Simulation summary

- orthorhombic LaYO3 [Pnma], started as Pna21: DFT-r2SCAN formation energy per atom -3.8 eV atom⁻¹
- Y3InAlN5 [Cm]: DFT-r2SCAN effective mass of electrons 0.69 m0
- 2H-AgNiO2 [P6_3/mmc]: DFT-r2SCAN cell volume per atom 11 Å3/atom [measured: AgNiO2 (R-3m): volume 11.45 Å³/atom (diffraction)]
- Li6O2ClBr [P4/mmm]: DFT-PBE lowest q = 0 optical phonon frequency ν_opt (minus sign if imaginary) 106.4 cm^-1, average electronic part of the relative permittivity 3.382, n∞ (orientational average) 1.839, optical anisotropy Δn (ne − no) -0.005
- ZrWSb2O2 [Cm]: DFT-r2SCAN average DOS within approximately ±0.4 eV of the Fermi level 0.439 states/eV per atom
- YCr5Fe7 [Imm2], +1% biaxial strain in the (001) plane: DFT-PBEsol average DOS within approximately ±0.4 eV of the Fermi level 1.178 states/eV per atom, spin polarisation near the Fermi level -4.70 %, maximum site-projected spin moment 1.699 μB, E_strain 2.703 meV/atom, direction-averaged in-plane stress σip (positive for tension) 3.649 GPa
- MnI2 [C2/m], +1.2% uniaxial strain along [010]: mBJ magnetic moment per atom 0.0 Bohr magnetons per atom
- MgZnSe2 [P6_3mc], +2.4% biaxial strain in the (0001) plane: PET-OMat-S+D3(BJ) (machine-learned potential) lowest q = 0 optical phonon frequency ν_opt (minus sign if imaginary) 33.44 cm^-1
- TaVO5 [P2_1/m]: DFT-r2SCAN cell volume per atom 13 Å3/atom [measured: TaVO5 (Pnma): volume 16.19 Å³/atom (diffraction)]
- Hf5CP4 [R-3m]: MACE-MPA-0 (machine-learned potential) (remark: without LO-TO splitting) highest Γ-point phonon frequency 432 cm^-1
- α-Sn: DFT-PBE (remark: without LO-TO splitting) highest Γ-point phonon frequency 175 cm^-1 [measured: Sn (alpha-Sn, diamond structure, Fd-3m): highest zone-centre phonon 197 cm⁻¹ (film, Raman spectroscopy)]
- In2Ga3Al3N8 [Pm], -3% biaxial strain in the (001) plane, other dimensions held: HSE06@PBE calculated band gap 2.2 eV
- Gd6Tl23B [Fm-3m]: PBE+U maximum site-projected spin moment 7.030 μB
- Au4Ag5Sn3 [P3m1]: vdW-DF-cx formation energy per atom -0.1 eV atom⁻¹
- HfTaN2 [Amm2]: rev-vdW-DF2 calculated band gap 0.0 eV
- W2SeTe3 [P3m1], -0.8% biaxial strain in the (0001) plane: SevenNet-l3i5+D3(BJ) (machine-learned potential) cell volume per atom 23 Å3/atom